Within PBEsol, rhombohedral GeSiC2 (space group #160) is found to have a cell parameter a of 3.164 angstrom, a c-axis length of 15.51 angstrom, a density of 4.621 g/cm³, an average nearest-neighbor distance of 1.909 angstrom and an average distance d_avg from Ge to the 4 nearest atoms of 1.965 angstrom.
A phosphorus atom occupying an oxygen lattice site (P_O) in rhombohedral CrBO3 (chromium borate) (space group #167) (1 out of 24) was studied in r2SCAN, where its cell parameter a equals 4.654 angstrom, its c-axis length equals 14.43 angstrom, its average distance from the impurity site to its closest neighbour equals 1.819 angstrom and its volumetric strain based on volume per atom equals 3.872 %.
Within PBE, monoclinic SnGeSi2O8 (space group #5) is found to have a cell parameter a of 7.288 angstrom, a b lattice parameter of 7.267 angstrom and a c-axis length of 7.358 angstrom.
An indium atom occupying a gallium lattice site (In_Ga) in a sheet of GaS (gallium(II) sulfide) (1 out of 18) was studied in PBE, where its cell parameter a equals 3.660 angstrom, its height difference Δz between the highest and lowest atoms equals 4.814 angstrom, its ⟨d⟩ from the doped site to its 4 NNs equals 2.547 angstrom and its relative change in area per atom equals 0.767 %.
rhombohedral CuInSe2 (copper indium diselenide) (space group #160) was studied in PBE, where its cell parameter a equals 4.157 angstrom and its c-axis length equals 20.40 angstrom.
A nitrogen atom occupying a sulfur lattice site (N_S) in a sheet of Pt3SSe5 (1 out of 4) was studied in PBEsol, where its cell parameter a equals 6.324 angstrom, its height difference Δz between the highest and lowest atoms equals 2.758 angstrom, its ⟨d⟩ from the doped site to its 3 NNs equals 2.087 angstrom and its relative change in area per atom equals -1.074 %.
Si substituting for P in Ga4As3P (space group P-43m) (1 in 4) was studied in PBE, where its cell parameter a equals 5.693 angstrom, its ⟨d⟩ from the doped site to its 4 NNs equals 2.412 angstrom and its volumetric strain based on volume per atom equals 0.426 %.
Within PBE, a niobium atom occupying a vanadium lattice site (Nb_V) in rhombohedral VTa2B6 (space group #166) (1 out of 4) is found to have a cell parameter a of 5.332 angstrom, a c-axis length of 9.802 angstrom, a ⟨d⟩ from the doped site to its 12 NNs of 2.441 angstrom and a volumetric strain based on volume per atom of 1.148 %.
Within r2SCAN, Cu substituting for Pd in Pd2Si (space group Fm-3m) (1 in 16) is found to have a cell parameter a of 5.681 angstrom, a ⟨d⟩ from the doped site to its 4 NNs of 2.456 angstrom and a volumetric strain based on volume per atom of -0.462 %.
Within PBE, cubic Pt3V (space group #221) is found to have a cell parameter a of 3.919 angstrom, a density of 17.55 g/cm³, an average nearest-neighbor distance of 2.771 angstrom and a shortest interatomic contact of 2.771 angstrom. As measured, it has a = 3.87 Å (diffraction).
Within PBEsol, monoclinic Ta5Zr2C7 (space group #12) is found to have a cell parameter a of 10.55 angstrom, a b lattice parameter of 3.182 angstrom and a c-axis length of 9.537 angstrom.
Sb substituting for As (next to 1 Al and 3 In) in In3Al4P5As2 (space group P1) (1 in 4) was studied in PBE, where its cell parameter a equals 4.082 angstrom, its b lattice parameter equals 7.091 angstrom, its c-axis length equals 12.25 angstrom, its ⟨d⟩ from the doped site to its 4 NNs equals 2.716 angstrom and its volumetric strain based on volume per atom equals 1.566 %.
Within PBE, tetragonal MoCaBa2O6 (space group #87) is found to have a cell parameter a of 5.952 angstrom and a c-axis length of 8.501 angstrom. When it is measured, a = 5.906, c = 8.388 Å (tetragonal tilted double perovskite (a0a0c-), 100 K, synchrotron X-ray powder diffraction).
monoclinic Ge4STe3 (space group #8) was studied in r2SCAN, where its cell parameter a equals 12.02 angstrom, its b lattice parameter equals 8.126 angstrom and its c-axis length equals 4.380 angstrom.
CaC2-type barium peroxide was studied in PBE, where its cell parameter a equals 3.835 angstrom and its c-axis length equals 6.918 angstrom. As measured, BaO2 (I4/mmm) has a = 3.806, c = 6.841 Å (C11).
hexagonal Cd2SSe (space group #186) was studied in r2SCAN, where its cell parameter a equals 4.251 angstrom, its c-axis length equals 13.88 angstrom, its density equals 5.136 g/cm³, its average nearest-neighbor distance equals 2.576 angstrom and its shortest interatomic contact equals 2.549 angstrom.